Cu2ZnSiSSe3 (space group Cc)
functional: r²SCAN
volume: 20.3 Å³ per atom

Cu₄Hg₂SiGeS₄Se₄ (space group P1, triclinic), -0.8% biaxial strain parallel to (010)
functional: PET-MAD-S 1.6 (machine-learned potential)
volume: 21.0 Å³ per atom

NdScSb (space group I4/mmm)
functional: GGA-PBEsol
volume: 26.7 Å³ per atom

Cd4OS3 (space group Pmn21), -1.5% uniaxial strain along [100]
functional: HSE
volume: 22.9 Å³ per atom

CoMn (space group Pnma, orthorhombic)
functional: r²SCAN+rVV10
volume: 10.0 Å³ per atom

K2Fe2Si2O7 (space group P-31m)
functional: PBE+U
volume: 12.1 Å³ per atom

Bi₂SbTe₃ (space group P3̄m1, trigonal), uniaxial [0001] strain of -4.5%
functional: PET-OMat-S+D3(BJ) (machine-learned potential)
volume: 32.6 Å³ per atom

Cu₆CAs₂ (space group P3̄1m, trigonal), P = 10 GPa
functional: HSE
volume: 12.7 Å³ per atom

Pb₄SSeTe₂ (space group C2, monoclinic)
functional: GFN1-xTB (tight binding)
volume: 27.8 Å³ per atom

Pt₄Au₃Sn (space group I4/mmm, tetragonal)
functional: HSE
volume: 16.6 Å³ per atom

monoclinic CaC₂-II
functional: GGA-PBEsol
volume: 15.6 Å³ per atom
measured: CaC2 (P-1): volume 16.32 Å³/atom (diffraction)

RhAg₃Cu₄ (space group P2/m, monoclinic)
functional: GGA-PBEsol
volume: 13.7 Å³ per atom

Mo₄SSe₆Te (space group Cm, monoclinic)
functional: GFN1-xTB (tight binding)
remark: doubtful: it relaxed to a cell whose proportions differ from the given one's by over 8%
volume: 19.8 Å³ per atom

InGaB2As4 (space group Cm), at 2.5 GPa
functional: PET-MAD-S 1.6 (machine-learned potential)
volume: 18.3 Å³ per atom

ScCo₂Sn (space group P4/mmm, tetragonal), P4/mmm atomic arrangement with 67% mixed pairs
functional: GGA-PBEsol
volume: 14.4 Å³ per atom
measured: ScCo2Sn (Fm-3m): volume 14.81 Å³/atom (diffraction)

CsNaZnS₂ (space group C2/c, monoclinic)
functional: r²SCAN
volume: 26.2 Å³ per atom